formula & space group & case & method & remark & result & measured \\
\hline
BeCo & Pm-3m & - & TPSS & - & volume 9 Å³ per atom & volume = 8.85 Å³/atom (diffraction) \\
In$_{4}$S$_{3}$Te$_{3}$ & Cm & atomically thin sheet, 2-layer & DFT-LDA & doubtful & electron affinity 5.5 eV & - \\